[DFT-PBEsol] tetragonal Pb1 Ta1 Ti2 (P4/mmm): density of states within about 0.2 eV of the Fermi energy = 0.699 states/eV per atom, average band velocity magnitude at E_F = 3.575 10⁵ m/s, G_H = 62.55 GPa, VRH Young's modulus = 161.8 GPa, elastic stiffness c11 = 194.8 GPa, elastic stiffness c12 = 120.0 GPa
[DFT (LDA)] cubic Ag5 Cd1 (F-43m): density of states within about 0.2 eV of the Fermi energy = 0.351 states/eV per atom
[SCAN] tetragonal Cd1 P1 Pt5 (P4/mmm): density of states within about 0.2 eV of the Fermi energy = 0.389 states/eV per atom
[DFT-PBEsol] trigonal Ta3 Ti1 W2 (P3m1): density of states within about 0.2 eV of the Fermi energy = 1.088 states/eV per atom, G_H = 80.23 GPa, VRH Young's modulus = 215.2 GPa, elastic stiffness c11 = 326.2 GPa, elastic stiffness c12 = 180.7 GPa, elastic stiffness c13 = 170.8 GPa
[HSEsol] tetragonal Cd4 Co1 (I4/m), +2.25% equibiaxial strain in (001): density of states within about 0.2 eV of the Fermi energy = 0.268 states/eV per atom, strain energy = 5.115 meV/atom, average in-plane normal stress (+ tensile, − compressive) = 1.879 GPa
[revTPSS] rhombohedral Bi1 Fe1 O3 (R-3c): density of states within about 0.2 eV of the Fermi energy = 0.500 states/eV per atom, degree of spin polarisation around E_F = -50.04 %, maximum local spin moment = 3.450 Bohr magnetons [expt.: Bi1 Fe1 O3 (rhombohedrally distorted perovskite, R3c): ordered moment 4.11 μB (single crystal, for Fe)]
[vdW-DF-C09] tetragonal Fe2 Mn1 N1 Zn1 (P4/mmm), (110)-plane biaxial strain: +2%, cell clamped out of plane: density of states within about 0.2 eV of the Fermi energy = 0.995 states/eV per atom, degree of spin polarisation around E_F = -44.02 %, maximum local spin moment = 2.940 Bohr magnetons
[AM05] AlSc3Ru2 (P4/mmm), on the lattice of MgSc3Ru2: density of states within about 0.2 eV of the Fermi energy = 0.533 states/eV per atom